WGeSi(010) surface (Cmcm, #63), film thickness 12.1 Å
functional: DFT (PBEsol)
calculated electronic band gap: 0.00 eV

tetragonal WSi<sub>2</sub>
functional: DFT (PBE)
DOS within ~0.4 eV of E<sub>F</sub>: 0.134 states/eV per atom

VCo2Sn (Fm-3m), Al substituting for Sn, 1 in 8
functional: DFT (PBE)
remark: doubtful
DOS within ~0.4 eV of E<sub>F</sub>: 0.826 states/eV per atom

Al<sub>2</sub>CaSi<sub>2</sub>(11-20) surface (P-3m1, #164), film thickness 6.2 Å
functional: r2SCAN meta-GGA
work function: 4.20 eV

Sn2S3Se (P2/m)
functional: PBE+D3(BJ)
a-axis lattice constant: 6.416 Å
b: 3.709 Å
unit-cell parameter c: 11.73 Å

CrTi<sub>3</sub>N<sub>4</sub> (Pm-3m, #221)
functional: MACE-MPA-0 (machine-learned potential)
bulk modulus: 226 GPa

BiSbSe<sub>3</sub> (R3m, #160), neutral selenium monovacancy (next to 3 Bi), 35-atom simulation cell
functional: PBE0
calculated width of the largest electronic gap close to E<sub>F</sub>: 1.312 eV
calculated HOMO-LUMO energy gap ΔE<sub>HL</sub>: 1.312 eV

BiCa<sub>6</sub>SiN<sub>2</sub> (Fm-3m, #225), neutral antisite bismuth on the silicon sublattice, 40-atom simulation cell
functional: DFT-LDA
DOS within ~0.4 eV of E<sub>F</sub>: 0.377 states/eV per atom

TiHfSe<sub>2</sub>Te<sub>2</sub> (P2/m, #10), iodine at the selenium position, substituted fraction x = 1/8
functional: MACE-MPA-0 (machine-learned potential)
remark: doubtful: it includes the strain energy of another functional's geometry
substitution energy: 0.24 eV

Ga2Al6SiN7 (Fmm2), close pair
functional: DFT (PBEsol)
pair association energy (negative favors association): -3.976 eV

delta-WN(11-20) surface (P-6m2, #187), film thickness 14.3 Å
functional: DFT (PBE)
work function: 4.49 eV
expt.: WN (phase not stated): work function = 5 eV

BiNa<sub>2</sub>SbO<sub>4</sub>(100) surface (C2, #5), film thickness 14.7 Å
functional: HSE06 hybrid DFT
calculated electronic band gap: 2.38 eV

Sn<sub>2</sub>PbBaO<sub>6</sub> (Pmm2, #25)
functional: optB86b-vdW+U
V/N: 14.2 Å3/atom

Ti<sub>3</sub>Zn<sub>2</sub>O<sub>8</sub> (R-3m, #166)
functional: r2SCAN meta-GGA
a-axis lattice constant: 5.973 Å
unit-cell parameter c: 14.14 Å
mass density: 4.589 g/cm³
avg. NN distance r<sub>NN</sub>: 1.950 Å
average distance between Zn and its 4 nearest neighbours: 1.962 Å
expt.: ZnTi1.5O4 (alloy, spinel, Fd-3m): density = 4.52 g/cm³ (X-ray density)

Ga2TeSe (P-3m1), sheet, 1 layer
functional: HSE06@PBE
calculated min. direct gap: 1.927 eV
expt.: GaTe0.5Se0.5 (alloy, monoclinic, C2/m): band gap = 1.8 eV (nanostructure, photoluminescence)

LiAlO2 (P41212)
functional: HSE06 hybrid DFT
calculated width of the largest electronic gap close to E<sub>F</sub>: 6.314 eV
calculated HOMO-LUMO energy gap ΔE<sub>HL</sub>: 6.314 eV

Zn3S2Se (P3m1), neutral Zn interstitial, 36-atom cell
functional: HSE06@PBE
calculated width of the largest electronic gap close to E<sub>F</sub>: 1.389 eV
calculated HOMO-LUMO energy gap ΔE<sub>HL</sub>: 1.333 eV

HfO2 (Pca21), (010) surface, 5.0 Å film
functional: DFT (PBE)
specific surface energy: 1.57 J/m²

ScAlSb2 (R3m)
functional: SCAN
harmonic mean of the directional hole effective masses: 0.367 m₀

ZnCuSTe (R3m, #160), antimony at the zinc position, x_Sb = 14.3%
functional: DFT (PBEsol)
DOS within ~0.4 eV of E<sub>F</sub>: 0.385 states/eV per atom

rock-salt LiCl (Fm-3m, #225), magnesium at the lithium position, substituted fraction x = 1/27
functional: DFT (PBEsol)
net magnetic moment of the simulation cell (spin only): 1 Bohr magnetons
max. atomic spin moment m<sub>s</sub>: 0.289 Bohr magnetons

Al<sub>3</sub>GaB<sub>2</sub>As<sub>6</sub> (Cm, #8)
functional: PET-OMat-S (machine-learned potential)
aggregate shear-wave velocity V<sub>S</sub>: 3.395 km s⁻¹
Debye temperature from elastic constants: 412.3 K

ZrHfS<sub>2</sub>Te<sub>2</sub> (Pm, #6), isolated sheet, 1 ML
functional: rev-vdW-DF2
calculated electronic band gap: 0.00 eV

InGaAsSb (R3m), (11-20) surface, 4.3 Å film
functional: r2SCAN meta-GGA
specific surface energy: 0.33 J/m²